At the DFT-PBEsol level, the NaCl-type neptunium monoselenide (001) surface (11.4 Å film) shows a surface formation energy of 0.85 J/m2.
At the r²SCAN+rVV10 level, the P_Se defect (site 2 of 4) in ordered In0.25Ga0.75Se [Pmm2, #25] (1 in 16) (remark: doubtful: the moment doesn't fit the electron count, so bands are partly filled on this k-mesh) shows a net μ_spin per cell of 0.562 Bohr magnetons and a max. atomic spin moment m_s of 0.175 Bohr magnetons.
According to r²SCAN+rVV10, the CsNa2H2F (010) surface [Immm, #71] (4.6 Å film) has a surface formation energy of 0.29 J/m2.
According to DFT-PBEsol, ordered GeSe0.25Te0.75 [Pm, #6] has a power reflection coefficient at 589 nm of 69.93 %, a n at 193 nm of 1.020 and a k (193 nm) of 2.169.
At the DFT (r2SCAN) level, the Cu_Ni defect (site 1 of 3) in CrNi7 [P-6m2, #187] (1 in 21) (remark: doubtful) shows a net μ_spin per cell of 19.95 Bohr magnetons.
According to HSEsol, the (010) surface of La6NO5 [C2/m] (10.9 Å film) (remark: doubtful: it includes the strain energy of another functional's geometry) has a surface formation energy of 1.36 J/m2.
According to DFT-PBEsol, the Fe_Ni defect (site 3 of 4) in MoNi9Al2 [P4/mmm, #123] (1 in 36) has an electronic density of states near the Fermi level (within about 0.4 eV) of 0.705 states/eV per atom, a spin polarization near E_F of -10.96 %, a net μ_spin per cell of 2.595 Bohr magnetons and a max. atomic spin moment m_s of 2.287 Bohr magnetons.
At the DFT-PBEsol level, ZrCrGe [P-62m, #189] shows a polycrystalline shear wave velocity of 3.455 km/s and a Debye temperature Θ_D from the average sound velocity of 452.9 K.
At the r²SCAN+rVV10 level, NaLiReI6 [P312, #149] (remark: not the ground state) shows an average volume per atom of 35.0 Å³ per atom.
At the DFT-PBEsol level, Ti3Se [I-4] (remark: without LO-TO splitting) shows a highest optical phonon frequency at Γ of 309 cm⁻¹.
At the DFT-PBEsol level, NbCr5RuPd [Pmm2] shows an electronic density of states near the Fermi level (within about 0.4 eV) of 1.320 states/eV per atom and a ΔE_mix vs. Pm-3 Cr6RuPd and Pm-3 Nb6RuPd of 44.70 meV per atom.
At the hybrid DFT (HSE06) level, a (010)-oriented film of LaIrAl (about 8 Å thick (on the ordered crystal's own axes), with Ga for the outermost Al) shows an electronic density of states near the Fermi level (within about 0.2 eV) of 0.524 states/eV per atom.
At the DFT-PBEsol level, the Hf4ZrC2N3 (110) surface [I4mm, #107] (4.6 Å film) shows an electronic density of states near the Fermi level (within about 0.2 eV) of 0.431 states/eV per atom.
At the DFT (LDA) level, the neutral Te_Ag defect (site 2 of 2) in Rb2Ag2ZrSe2Te2 [C2, #5] (36-atom cell, from the pure elements) (remark: doubtful: it includes the strain energy of another functional's geometry) shows an energy of formation of 1.31 eV.
According to DFT (r2SCAN), the InAl2B2As5 (11-20) surface [R3m, #160] (5.7 Å film) has a surface formation energy of 0.44 J/m2.
According to PET-OMat-S+D3(BJ) (machine-learned potential), RbLaSe2 [R-3m] has an E_f of -1.82 eV per atom.
At the hybrid DFT (HSE06) level, the Zr4GaPN2 (11-20) surface [P-6m2, #187] (6.6 Å film) (remark: doubtful: it includes the strain energy of another functional's geometry) shows a surface formation energy of 1.90 J/m2.
According to r²SCAN+D3(BJ)-ATM, the wolframite-type scandium niobate (010) surface (11.3 Å film) has a calculated E_gap of 4.09 eV. In the lab, bulk ScNbO4 (monoclinic wolframite-type, P2/c) shows a band gap of 4.8 eV (powder, UV-vis diffuse reflectance).
At the DFT-PBEsol level, the neutral V_Sb defect (site 1 of 6) in In5Ga2AsSb6 [P1, #1] (28-atom cell) shows a calculated ε(lowest unoccupied) − ε(highest occupied) of 0.000 eV.
According to r²SCAN+SOC, the (110) surface of Tl2Pb2Se3 [C2/m] (4.1 Å film) has an ionisation energy of 4.87 eV.
According to DFT (r2SCAN), the Rb2NaRhCl6 (10-10) surface [P-3m1, #164] (18.0 Å film) has a surface formation energy of 0.13 J/m2.
According to BEEF-vdW, a neutral Ta vacancy (site 3 of 3) in Ta3Nb2TiC6 [P1] (24-atom cell, from the pure elements) (remark: doubtful: it includes the strain energy of another functional's geometry) has an energy of formation of 5.21 eV.
At the DFT (r2SCAN) level, the Mn_Fe defect in FeCo5 [P-62m, #189] (1 in 6) shows a cell parameter a of 4.282 Å, a unit-cell edge length c of 4.104 Å, a mean dopant–neighbour distance over the 12 closest atoms of 2.520 Å and a relative change in volume per atom of 0.619 %.
At the hybrid DFT (HSE06) level, the TiRu4Ge3 (100) surface [I4/mmm, #139] (10.6 Å film) shows a calculated E_gap of 0.00 eV.
According to AM05, a neutral Ag vacancy (site 1 of 3) in Ag5Al [Cmmm] (36-atom cell) (remark: doubtful) has an electronic density of states near the Fermi level (within about 0.4 eV) of 0.305 states/eV per atom.
At the DFT-PBEsol level, MoNi14Ga [P4/mmm, #123] shows an electronic density of states near the Fermi level (within about 0.4 eV) of 1.386 states/eV per atom, a spin polarization near E_F of -33.16 % and a max. atomic spin moment m_s of 0.682 Bohr magnetons.
At the optB86b-vdW level, the Sc3SiSe (100) surface [P2_1/m, #11] (14.9 Å film) shows an electronic density of states near the Fermi level (within about 0.2 eV) of 1.094 states/eV per atom.
According to DFT-PBEsol, La4YIn5 [P4/mmm, #123] has an average volume per atom of 28.7 Å³ per atom.
At the DFT (r2SCAN) level, Ga7P4As3 [Imm2] shows a calculated largest gap near E_F of 1.553 eV and a calculated ε(lowest unoccupied) − ε(highest occupied) of 1.553 eV.
At the hybrid DFT (HSE06) level, a (100) film of Ir3Co (about 8 Å thick, with Fe for the outermost Co) (remark: doubtful) shows a spin polarization near E_F of -15.67 %.
According to DFT-PBEsol, Cs2PbCl2Br2 [I4/mmm, #139] has a lowest optical phonon frequency at Γ (imaginary shown as negative) of 20.29 cm⁻¹.
At the r²SCAN+D3(BJ)-ATM level, the neutral V_Cl defect (1-fold site) in TaCl3Br [Immm, #71] (30-atom cell, from the pure elements) (remark: doubtful: it includes the strain energy of another functional's geometry) shows an energy of formation of 3.01 eV.